Computed values

When LiSrP (P-6m2) (+1.2% biaxial strain in the (11-20) plane) is calculated with HSE06, the computed E_gap is 1.35 eV.
We ran HSE06 on Mg3Au4Sn (Im-3m) and found that its computed E_gap is 0.00 eV.
When YAu2In (I4/mmm) is calculated with TM, the computed E_gap is 0.00 eV.
We ran PBEsol+D3(BJ) on 2H-CuAlO2 (P63/mmc) (-2.4% biaxial strain in the (11-20) plane) and found that its computed E_gap is 2.22 eV.
When HfTaWMo (Pm) is calculated with HSE06, the computed E_gap is 0.00 eV.
We ran r²SCAN0 on In3Al2AsSb4 (R3m) and found that its computed E_gap is 1.18 eV.
We ran HSE06 on HfTaO4 (I41md) (remark: doubtful: the run may have ended in a false, metastable or unconverged electronic or spin state) and found that its computed E_gap is 0.00 eV.
When LiScRhSb (F-43m) is calculated with mTASK, the computed E_gap is 1.16 eV.
We ran HSE06 on TlO3Br (R3m) and found that its computed E_gap is 4.79 eV.
When NiAgTe (P4/nmm) is calculated with PBEsol+DMFT, the computed E_gap is 0.00 eV.
Measurements on ZrSiO4 (amorphous) find a band gap of 6.0 eV. When ZrSiO4 (I-4m2) is calculated with HSE06, the computed E_gap is 6.41 eV.
When TiPtNiZn (I-4m2) is calculated with HISS+SOC, the computed E_gap is 0.00 eV.
We ran HISS on Mo3S4SeTe (Cm) (at 4 GPa) and found that its computed E_gap is 1.16 eV.
When TaBiO5 (C2/c) (on the lattice of VBiO5) is calculated with HSE06, the computed E_gap is 2.64 eV.
Experimentally, Al2Te3 (phase not stated) has a band gap of 2.5 eV. We ran HSE06 on Al2Te3 (Cm) and found that its computed E_gap is 1.57 eV.
As measured, unstrained ZnAs (Pbca) has a band gap of 0.9 eV (diffuse reflectance). We ran HSE12s on ZnAs (Pbca) (-2.4% uniaxial strain along [010]) and found that its computed E_gap is 0.96 eV.
We ran LDA on SrCaAuP (F-43m) and found that its computed E_gap is 0.34 eV.
When TiVS4 (P2/m) is calculated with HSE06+D3(BJ), the computed E_gap is 0.00 eV.
We ran LDA on Ru2Ni2Co (Immm) and found that its computed E_gap is 0.00 eV.
We ran HSE06 on ordered Mg0.25Cd0.75Te (P3m1) and found that its computed E_gap is 1.83 eV.
When AgCu2Sn2 (P-6m2) is calculated with HSE03, the computed E_gap is 0.00 eV.
When MgPbHg2S4 (Cm) is calculated with HSE06, the computed E_gap is 0.95 eV.
In experiments on SiO2 (amorphous), the band gap is 8.8 eV (photoconductivity threshold taken as the gap). We ran rev-vdW-DF2 on SiO2 (I-4) and found that its computed E_gap is 5.53 eV.
Experiment gives Ag3PS4 (Pmn21) a band gap of 2.43 eV (powder, diffuse reflectance). We ran HISS on Ag3PS4 (Pmn21) and found that its computed E_gap is 2.83 eV.
We ran r2SCAN on Ca2Rh3Sb (R-3m) (on the lattice of Ca2Rh3As) and found that its computed E_gap is 0.00 eV.
When Cd2SeO (Cm) is calculated with HSE06, the computed E_gap is 0.92 eV.
We ran AK13 on MgZn3S2Se2 (Cmm2) and found that its computed E_gap is 3.40 eV.
We ran PBEsol+D3 on Li2TlGaTe4 (I-4) (+2% uniaxial strain along [001]) and found that its computed E_gap is 0.92 eV.
We ran HSE06 on Zr2PdAl2 (P4/mbm) and found that its computed E_gap is 0.00 eV.
When YHBrI (P63mc) is calculated with HSE06+D3, the computed E_gap is 4.09 eV.
We ran HSE06 on GaBAs2 (R3m) (+1% biaxial strain in the (10-10) plane) and found that its computed E_gap is 0.93 eV.
When Zr2TiNb6 (Fmmm) (at 9 GPa) is calculated with HSE06, the computed E_gap is 0.00 eV.